Formula, Symmetry, Case, Method, Remark, Result, observed
rock-salt LiBr, Fm-3m, "neutral Br vacancy, 54-atom cell, Br-rich", r2SCAN+D3(BJ), doubtful: it includes the strain energy of another functional's geometry, formation energy 4.88 eV, -
monoclinic Ni1 Pd1 Pt2 Si4, "Pm, monoclinic", -, DFT-PBEsol, -, density of states within about 0.4 eV of the Fermi level 0.273 states/eV per atom; energy of mixing from PtNiSi2 and PtPdSi2 in the Pm structure 2.577 meV/atom, -
WZ indium arsenide, -, -, PET-OMAD-S+D3(BJ) (machine-learned potential), -, volume 27.4 Å³/atom, InAs (F-43m): volume 27.79 Å³/atom (diffraction)
chalcopyrite CdGeAs2, I-42d, "(110) surface, 8.4 Å film", revTPSS, doubtful: it includes the strain energy of another functional's geometry, surface energy 0.47 J/m2, -
1T-NbS2, P-3m1, "neutral S interstitial, under +1% of biaxial strain in the (0001) plane, 27-atom cell", r2SCAN+rVV10, -, density of states within about 0.4 eV of the Fermi level 0.348 states/eV per atom, -
rhombohedral Cu1 O1 S1 Y1, "R3m, rhombohedral", "(112̄0)-oriented surface, 9.5 Å film", SevenNet-0 (machine-learned potential), -, surface energy 0.72 J/m2, -
TiSnSe4, P-3m1, -, DFT (LDA), -, bulk modulus 41 GPa, -
GaSb, Pa-3, "(001) surface, 11.3 Å film", DFT-PBE, -, surface energy 0.33 J/m2, -